With DFT (PBE), we obtain for a freestanding sheet of Sn2STe (+1% biaxial strain in its plane) an energy relative to the unstrained structure of 1.824 meV per atom and a mean in-plane 2D stress (positive = tensile) of 0.617 N/m.

With SevenNet-l3i5 (machine-learned potential), we obtain for MoRu (P-6m2, no. 187) a V/N of 15 Å^3/atom.

As measured, BiOBr (layered BiOBr, P4/nmm) has a refractive index of 2.2 (nanostructure, at 1550 nm, in the basal plane, spectral ellipsometry). Calculations on tetragonal BiOBr (P4/nmm) with PBE+D3(BJ) yield a lowest optical-branch frequency at the BZ center (negative for an imaginary mode) of 64.23 cm⁻¹, a mean clamped-ion dielectric constant of 6.734, a long-wavelength index of refraction (isotropic average) of 2.595 and a birefringence n∥ − n⊥ relative to the optic axis of -0.384.

With DFT (PBEsol), we obtain for alpha-VSO5 (spins alternating (100) planes) a largest atomic spin magnetic moment of 0.982 μB and a ΔE with respect to the FM-initialized state of 3.15 meV per V atom.

With DFT (r2SCAN), we obtain for Hf3ZrO8 (P1, no. 1) (-0.75% biaxial strain in the (001) plane) a V/N of 11 Å^3/atom.

Calculations on Pb2ZrTiO6 (P4/mmm, no. 123) with DFT (PBE) (remark: doubtful) yield a CBM effective mass of 0.77 m_e.

With DFT (LDA), we obtain for Sc4YInN6 (Pm, no. 6) a calculated direct band gap of 0.452 eV.

With DFT (PBEsol), we obtain for PtPd4CoSi3 (Pm) an electronic density of states near the Fermi level (within about 0.2 eV) of 0.467 states/eV per atom, a spin polarization near the Fermi level of -39.99 % and a largest atomic spin magnetic moment of 0.821 μB.

With non-SCC DFTB (tight binding), we obtain for willemite-II Si3N4 a total energy with respect to the P31c structure of 15.77 meV per atom.

Calculations on MgBeO2 (P3m1) (+0.5% uniaxial strain along [1-100]) with HSE06@PBE yield a calculated direct band gap of 6.282 eV.

With HSE06@PBE, we obtain for YAlO3 (Imma) (+1.5% uniaxial strain along [001]) a calculated Eg of 6.2 eV.

With MACE-MPA-0 (machine-learned potential), we obtain for BaSrZr2O6 (Amm2, no. 38) (-0.5% biaxial strain in the (001) plane) an energy relative to the unstrained structure of 0.673 meV per atom and an average in-plane stress (tensile positive) of -1.439 GPa.

Calculations on MgCdCl2Br2 (Cm, no. 8) with PBE+D3(BJ) yield a V/N of 26 Å^3/atom.

With PET-OMAD-S (machine-learned potential), we obtain for ZnSiPAs (I212121) a V/N of 20 Å^3/atom.

With MACE-MPA-0 (machine-learned potential), we obtain for Ti3MoAl8 (Imm2, no. 44) a V/N of 16 Å^3/atom.

With PET-OMat-S (machine-learned potential), we obtain for α-quartz-type FePO4 (P3121) (-1% biaxial strain in the (11-20) plane) (remark: not the ground state) an energy relative to the unstrained structure of 0.498 meV per atom and an average in-plane stress (tensile positive) of -0.550 GPa.